Calculated properties

According to GGA-PBEsol, cubic Zr₄C₃N [Pm3̄m] (at the lattice parameters of Ti₄C₃N) has a compression modulus of 602 GPa. In the lab, InP (Fm-3m) shows a bulk modulus of 130 GPa (NaCl, high-pressure phase, extrapolated to zero pressure, ADXD). At the GGA-PBEsol level, rock-salt InP [Fm-3m] shows a compression modulus of 85 GPa. According to GGA-PBE, hexagonal WP [P6̄m2] has a compression modulus of 242 GPa. According to MACE-MPA-0 (machine-learned potential), tetragonal Ni₃PtCo₃Fe [P4̄m2] has a compression modulus of 203 GPa. According to PET-OMat-S (machine-learned potential), rhombohedral Al₅PAsSb₃ [R3m] has a compression modulus of 56 GPa. According to PET-MAD-S 1.6 (machine-learned potential), tetragonal PdMoGe [P4/nmm] has a compression modulus of 167 GPa. According to r²SCAN, Si3Sn [P-4m2] has a compression modulus of 79 GPa. At the GGA-PBEsol level, tetragonal LuSi₂TaO₈ [I4̄m2] shows a compression modulus of 222 GPa. At the EAM (force field) level, NiAl5 [C2/m] shows a compression modulus of 99 GPa. According to r²SCAN, Li2F [P-3m1] has a compression modulus of 34 GPa. Measurements on TiBaO3 (Pm-3m) find a bulk modulus of 200 GPa (cubic perovskite). At the rigid-ion Morse (force field) level, cubic perovskite TiBaO₃ shows a compression modulus of 163 GPa. Experiment gives HfO2 (PbCl2 type, Pnma) a bulk modulus of 340 GPa. According to PET-OMat-S (machine-learned potential), c-HfO₂ has a compression modulus of 247 GPa. Experiment gives TiN (Fm-3m) a bulk modulus of 282 GPa (powder, radial X-ray diffraction in a diamond-anvil cell at 54.7 degrees). At the rSCAN level, TiN shows a compression modulus of 312 GPa. According to Stillinger-Weber (force field), trigonal HgCdSeTe [P3m1] has a compression modulus of 47 GPa. In the lab, C (Fd-3m) shows a bulk modulus of 443 GPa (diamond, polycrystal, CVD diamond). According to r²SCAN, cubic diamond (C) has a compression modulus of 454 GPa. According to PET-MAD-S 1.6 (machine-learned potential), monoclinic In₂AsP [P2₁/m] has a compression modulus of 54 GPa. At the SevenNet-0 (machine-learned potential) level, trigonal VHf₂CN₂ [P3̄m1] shows a compression modulus of 286 GPa. At the MACE-MPA-0 (machine-learned potential) level, ThB2C [R-3m] shows a compression modulus of 194 GPa. According to PET-OMAD-S (machine-learned potential), Ga2Al3Sb4As [R3m] has a compression modulus of 52 GPa. According to SevenNet-0 (machine-learned potential), rhombohedral Sb₂TeSe [R3̄m] (remark: doubtful: it relaxed to a cell whose proportions differ from the given one's by over 8%) has a compression modulus of 50 GPa. According to SevenNet-l3i5 (machine-learned potential), hexagonal Pd₆Ge₂Si [P6̄2c] has a compression modulus of 164 GPa. When unstrained PbCsI3 (orthorhombic Pnma) is measured, the bulk modulus is 27.7 GPa (298 K, synchrotron XRD). At the PET-OMAD-S+D3(BJ) (machine-learned potential) level, cubic PbCsI₃ [Pm3̄m] (at the lattice parameters of CsPbBr₃) shows a compression modulus of 41 GPa. According to MACE-MPA-0 (machine-learned potential), tetragonal SnSiO₄ [P4̄2₁m] has a compression modulus of 210 GPa. According to PET-OMAD-S (machine-learned potential), monoclinic Al₈CaBa [C2/m] (remark: doubtful) has a compression modulus of 52 GPa.